Simulation summary

YSc$_{2}$Al$_{2}$N$_{5}$ [R3m], pressure: 6 GPa by PBE (remark: doubtful: the gap is so narrow that the bands may be inverted) => hole mass (harmonic mean over directions) 0.435 m_e
cristobalite-type BAsO$_{4}$ [I$\bar{4}$], +1% [110] uniaxial strain by PBE => mean transverse strain -0.187 %
Ti$_{4}$W$_{3}$IrSi$_{8}$ [Pm], +3% [010] uniaxial strain by PBEsol => longest distance from Ir to its first shell of neighbours 2.629 Å, mean transverse strain -0.962 %
Ti$_{2}$CN [C2/m], ordered, space group C2/m by PBEsol => density of states within about 0.4 eV of the Fermi level 0.311 states/eV per atom
Ge$_{4}$Se$_{3}$Te [P4mm] by r2SCAN => electron effective mass 0.18 electron masses
SiSn [P6$_{3}$mc], pressure: 4 GPa by HSE06@PBE => calculated band gap 0.98 eV
nickeline (NiAs) [P6$_{3}$/mmc] by PBEsol => lattice constant a 3.602 Å, lattice constant c 4.943 Å, density 7.989 g/cm³, mean distance to the nearest neighbour 2.419 Å, shortest distance from As to its first shell of neighbours 2.419 Å, longest distance from As to its first shell of neighbours 2.419 Å; vs expt.: a = 3.609, c = 5.019 Å (niccolite), density = 7.784 g/cm³ (nickeline)
hcp Co, initially P$\bar{3}$m1 by MEAM (force field) => volume 11.1 Å³ per atom; vs expt.: volume = 11.07 Å³/atom (diffraction)
HfZrO$_{4}$ [R$\bar{3}$m] by HSE06@PBE => calculated smallest direct gap 5.541 eV
Fe$_{5}$Co$_{3}$Mn$_{2}$ [P4/mmm] by LDA => formation energy 0.08 eV per atom
Pb$_{2}$Si [Imm2] by PET-OMAD-S (machine-learned potential) (remark: without LO-TO splitting) => highest zone-center phonon 281 cm⁻¹
hcp Er by r2SCAN (remark: not the ground state) => magnetic moment 3.50 μB per atom; vs expt.: saturation moment per atom = 8.8 μB (hcp, in strong magnetic field)
BaSr$_{2}$Sn$_{3}$O$_{9}$ [P$\bar{3}$m1] by PBE (remark: without LO-TO splitting) => highest zone-center phonon 749 cm⁻¹
HfTiV$_{2}$O$_{8}$ [P2], under biaxial strain of +0.8% in the (001) plane by PBE => density of states within about 0.4 eV of the Fermi level 0.380 states/eV per atom, spin polarisation near the Fermi level 97.77 %, largest spin moment on one atom 1.074 μB, energy relative to the unstrained cell 1.124 meV/atom, mean in-plane stress, positive in tension 2.051 GPa
Zr$_{3}$VC$_{4}$ [Pm$\bar{3}$m] by PBEsol => Poisson's ratio (Hill average) 0.212, longitudinal speed of sound in a polycrystal 8.531 km/s, transverse speed of sound in a polycrystal 5.156 km/s, elastic Debye temperature 745.5 K
LaPb3 [Pm-3m] by PBEsol => volume 29.0 Å³ per atom; vs expt.: volume = 29.52 Å³/atom (diffraction)
Co$_{3}$PtNi$_{3}$ [R3m] by EAM (force field) => elastic constant C44 57.42 GPa, Poisson's ratio (Hill average) 0.343, longitudinal speed of sound in a polycrystal 4.843 km/s, transverse speed of sound in a polycrystal 2.366 km/s, elastic Debye temperature 350.1 K
CuAu-I GaAlAs$_{2}$, +1% [001] uniaxial strain by LDA => volume 22.4 Å³ per atom
Cs$_{2}$Ge$_{2}$Cl$_{3}$Br$_{3}$ [Cm] by PET-OMAD-S (machine-learned potential) => shear modulus (Hill average) 9.07 GPa, Young's modulus (Hill average) 22.28 GPa
Na2WO4 [Fd-3m], -4.5% uniaxial strain along [111], other dimensions held by r2SCAN => energy relative to the unstrained cell 9.282 meV/atom, uniaxial stress, positive in tension -5.123 GPa
Zr2Rh4AlBi [R-3m] by PBE => density of states within about 0.2 eV of the Fermi level 0.405 states/eV per atom
MoNi [P4/mmm] by PBE => density 9.576 g/cm³, mean distance to the nearest neighbour 2.554 Å, lattice constant a 2.636 Å, lattice constant c 11.57 Å, mean distance from the Ni site to its first shell of neighbours 2.607 Å
BaAl$_{2}$TiO$_{6}$ [R32] by r2SCAN => calculated band gap 1.76 eV
CaCo$_{4}$O$_{8}$ [R$\bar{3}$m], +1% [0001] uniaxial strain by PBEsol => largest spin moment on one atom 0.415 μB, energy relative to the unstrained cell 0.332 meV/atom, uniaxial stress, positive in tension 1.058 GPa
trigonal Hg2AsBr [P3m1] by PBE => formation energy -0.19 eV per atom
HfTiO4 [P-4m2], at 3 GPa by TPSS => calculated smallest direct gap 2.717 eV
β-LiPb [Pm$\bar{3}$m] by r2SCAN => volume 22.1 Å³ per atom; vs expt.: volume = 21.84 Å³/atom (diffraction)
Hf$_{2}$VNi [P4/mmm] by MACE-MPA-0 (machine-learned potential) (remark: without LO-TO splitting) => highest zone-center phonon 194 cm⁻¹
FePb$_{2}$SbO$_{6}$ [P4/mmm], pressure: 4 GPa by PBE => calculated band gap 0.00 eV
cubic BaTiO$_{3}$ [Pm$\bar{3}$m], under biaxial strain of -1.5% in the (001) plane by PET-MAD-S 1.6 (machine-learned potential) => volume 12.5 Å³ per atom; vs expt.: unstrained BaTiO3 (Pm-3m): volume = 13.61 Å³/atom (diffraction)
PbSiC$_{2}$ [P3m1] by GW (G₀W₀@PBEsol) => calculated band gap 1.34 eV
SrBi$_{2}$TiO$_{6}$ [R32] by AM05 => electron effective mass 0.89 electron masses